First-principles data

| crystal | space group | system | functional | remark | result | experiment |
|---|---|---|---|---|---|---|
| orthorhombic Ni2PdO4 | Cmmm | - | PBEsol | not the ground state | bulk modulus K 109 GPa | - |
| hexagonal CaMoN2 | P6_3/mmc | - | SevenNet-0 (machine-learned potential) | - | isotropic shear modulus μ (Hill approximation) 105.2 GPa; E_VRH 288.3 GPa; elastic constant C11 424.0 GPa; elastic constant C12 283.0 GPa; elastic constant C13 319.2 GPa; elastic constant C33 817.3 GPa | - |
| monoclinic HfSe3 | P2_1/m | +1.5% uniaxial strain along [010] | rVV10 | without LO-TO splitting | highest-frequency Γ mode without LO–TO splitting 261 1/cm | unstrained HfSe3 (P21/m): highest zone-centre phonon = 296 cm⁻¹ (298 K, Ag mode, Raman) |
| monoclinic Cd2HgSeTe2 | Cm | - | HSE06 | without LO-TO splitting | highest-frequency Γ mode without LO–TO splitting 172 1/cm | - |
| tetragonal LiBGeO4 | I-4 | - | RPA@r2SCAN | - | formation enthalpy -2.32 eV atom⁻¹ | - |
| chalcopyrite CuBSe2 | I-42d | +1.5% uniaxial strain along [110] | r2SCAN | - | V/N 17.0 Å³/atom | - |
| tetragonal Bi2OS2 | P4/nmm | - | HSE06+D3 | - | V/N 21.5 Å³/atom | - |
| monoclinic InGa2SbAs2 | Cm | - | PBEsol | - | bulk modulus K 58 GPa | - |
| AsNS2F6 | C2/m | at 1.5 GPa | r2SCAN+D3(BJ) | - | lattice constant a 9.235 Å; b lattice parameter 6.093 Å; density 3.078 g/cm^3; average nearest-neighbor distance 1.663 Å; shortest As nearest-neighbour distance 1.735 Å; longest As–neighbour distance in the first coordination sphere 1.740 Å | AsNS2F6 (C2/m): a = 9.554, b = 6.597, c = 5.302 Å (single crystal, 293 K, single-crystal X-ray diffraction, on the paper's own axes); AsNS2F6 (monoclinic, C2/m) at ambient pressure: density = 2.66 g/cm³ (single crystal, 293 K, X-ray density, X-ray diffraction) |
| monoclinic Cu2CoCrO4 | C2/m | -2.4% biaxial strain in the (001) plane | PBEsol | - | lattice constant a 4.773 Å; b lattice parameter 2.817 Å; c-axis length 11.53 Å; density 6.471 g/cm^3; average nearest-neighbor distance 1.858 Å; shortest O nearest-neighbour distance 1.837 Å | - |
| monoclinic SrCa5P3At3 | Cm | at 6 GPa | r2SCAN | - | V/N 27.8 Å³/atom | - |
| HfMo3Ga2C2 | P3m1 | - | PBEsol | - | formation enthalpy -0.36 eV atom⁻¹ | - |
| tetragonal ordered CsAgSe0.5Te0.5 | P4mm | - | vdW-DF | without LO-TO splitting | highest-frequency Γ mode without LO–TO splitting 112 1/cm | - |
| orthorhombic Ba2Au3Si | Pmm2 | - | vdW-DF-cx | doubtful: it includes the strain energy of another functional's geometry | formation enthalpy -0.65 eV atom⁻¹ | - |
| GeBiSe3 | R-3 | on the lattice of SiBiSe3 | HSE12 | - | calculated energy band gap 1.16 eV | - |
| tetragonal ordered Mg0.5Zn0.5S | P-4m2 | +2% biaxial strain in the (001) plane | OFR2 | - | E(ε) − E(0) 3.052 meV/atom; mean in-plane stress σ∥ (positive = tensile) 1.379 GPa | - |